r²SCAN predicts that tetragonal LuB₂C₂ (P4/mbm, No. 127) has a lattice parameter a of 5.303 Å and a lattice parameter c of 3.441 Å. Experiment gives it a = 5.321, c = 3.447 Å (diffraction).

r²SCAN gives thiospinel Ir₂CuS₄ (Fd3̄m, No. 227) a lattice parameter a of 9.855 Å. Experimentally, it has a = 9.85 Å (cubic spinel, 300 K, powder XRD).